RbEuO2 (R-3m): theory against experiment

Volume. Calculations give 18.47 Å³/atom with MACE-MPA-0 (machine-learned potential), 17.97 Å³/atom with DFT (r2SCAN), 17.69 Å³/atom with r2SCAN+rVV10, 18.42 Å³/atom with DFT-PBE, 17.55 Å³/atom with DFT-PBEsol and 18.49 Å³/atom with MS-PBEl. Experiment gives 17.98 Å³/atom (diffraction).

Lattice constant c. Calculations give 19.31 Å with DFT-PBEsol. In the lab it is 19.53 Å (diffraction).

Lattice constant a. Calculations give 3.544 Å with DFT-PBEsol. Experiment gives 3.572 Å (diffraction).